Calculated properties

Zn4OF6 (space group P42/nmc) by HSE06 hybrid DFT -> computed smallest direct gap 5.27 eV, computed E$_{g}$^SOC 5.18 eV
chromium vanadium oxide (CrV$_{2}$O$_{7}$) (space group Pa$\bar{3}$) by r2SCAN+U -> computed smallest direct gap 0.54 eV
barium bismuth oxide (Ba$_{4}$Bi$_{2}$O) (space group I4mm) by GW (G0W0 from r2SCAN) -> computed smallest direct gap 1.40 eV, Z$_{VBM}$ 0.76, quasiparticle renormalization factor Z at the CBM 0.77, computed E$_{g}$^SOC 0.88 eV, computed minimum direct band gap with spin-orbit coupling 0.88 eV
Na3YTi2Te6 (space group C2/m) by HSE06 hybrid DFT -> computed smallest direct gap 0.99 eV
Na2PbP2O7 (space group P-1) by GW (G0W0 from r2SCAN) -> computed smallest direct gap 7.02 eV, Z$_{VBM}$ 0.81, quasiparticle renormalization factor Z at the CBM 0.85, computed E$_{g}$^SOC 6.70 eV, computed minimum direct band gap with spin-orbit coupling 6.70 eV
mercury tungsten chloride (HgWCl$_{6}$) (space group C2/m) by r2SCAN+U+rVV10 -> computed smallest direct gap 1.56 eV, computed E$_{g}$^SOC 1.47 eV, computed minimum direct band gap with spin-orbit coupling 1.54 eV
BaNdCuO$_{2}$(BO$_{3}$) (space group P4bm) by HSE06 hybrid DFT (remark: 4f levels left out) -> computed smallest direct gap 3.65 eV
sodium magnesium phosphide (NaMgP) (space group P4/nmm) by HSE06 hybrid DFT -> computed smallest direct gap 2.42 eV, computed E$_{g}$^SOC 2.41 eV
CsPrHgSe3 (space group Cmcm) by HSE06 hybrid DFT (remark: 4f levels left out) -> computed smallest direct gap 2.26 eV, computed E$_{g}$^SOC 2.15 eV, computed minimum direct band gap with spin-orbit coupling 2.15 eV
C$_{14}$H$_{8}$Cl$_{2}$N$_{4}$ (space group P2$_{1}$/c) by r2SCAN+rVV10 -> computed smallest direct gap 1.73 eV
Rb5CrCl8 (space group Cmmm) by r2SCAN+U+rVV10 -> computed smallest direct gap 3.13 eV
La17Al4Ge9N33 (space group F-43m) by r2SCAN meta-GGA -> computed smallest direct gap 2.30 eV
La$_{2}$S$_{3}$ (lanthanum(III) sulfide) (space group C2/m) by HSE06 hybrid DFT -> computed smallest direct gap 2.93 eV, computed E$_{g}$^SOC 2.92 eV; vs observed: La2S3 (phase not stated): band gap 2.91 eV; La2S3 (γ, Th3P4-defect structure, I-43d): optical gap 2.9 eV
potassium mercury fluoride (KHgF$_{2}$) (space group Pm) by HSE06 hybrid DFT -> computed smallest direct gap 4.58 eV, computed E$_{g}$^SOC 3.56 eV, computed minimum direct band gap with spin-orbit coupling 4.60 eV
Ra4TeSe3 (space group Pmmm) by HSE06 hybrid DFT -> computed smallest direct gap 2.79 eV, computed E$_{g}$^SOC 2.53 eV, computed minimum direct band gap with spin-orbit coupling 2.53 eV
cesium radium bismuth oxide (CsRa$_{2}$BiO$_{5}$) (space group Immm) by HSE06 hybrid DFT -> computed smallest direct gap 2.68 eV, computed E$_{g}$^SOC 2.56 eV, computed minimum direct band gap with spin-orbit coupling 2.66 eV
NiGa$_{2}$O$_{4}$ (nickel gallate) (space group Imma) by HSE06 hybrid DFT -> computed smallest direct gap 3.71 eV; vs observed: NiGa2O4 (alloy, Fd-3m): band gap 3.8 eV (film, spectroscopic ellipsometry)
potassium beryllium oxide (K$_{4}$Be$_{3}$O$_{5}$) (space group C2/c) by HSE06 hybrid DFT -> computed smallest direct gap 4.92 eV, computed E$_{g}$^SOC 4.86 eV
indium zirconium iodide (InZrI$_{6}$) (space group C2) by HSE06 hybrid DFT -> computed smallest direct gap 0.62 eV
Rb$_{2}$Zr(PO$_{4}$)$_{2}$ (space group P$\bar{3}$) by HSE06 hybrid DFT -> computed smallest direct gap 6.41 eV, computed E$_{g}$^SOC 6.36 eV
sodium lithium silver selenide (Na$_{2}$LiAgSe$_{2}$) (space group Ibam) by HSE06 hybrid DFT -> computed smallest direct gap 1.85 eV, computed E$_{g}$^SOC 1.82 eV
copper indium hafnium sulfide (CuInHfS$_{4}$) (space group Imma) by HSE06 hybrid DFT -> computed smallest direct gap 1.30 eV, computed E$_{g}$^SOC 1.29 eV, computed minimum direct band gap with spin-orbit coupling 1.29 eV
lanthanum zinc arsenide (LaZn$_{3}$As$_{3}$) (space group P6$_{3}$/m) by r2SCAN+rVV10 -> computed smallest direct gap 0.95 eV
La$_{4}$Ti$_{3}$O$_{8}$S$_{4}$ (space group C2) by HSE06 hybrid DFT -> computed smallest direct gap 2.32 eV, computed E$_{g}$^SOC 2.28 eV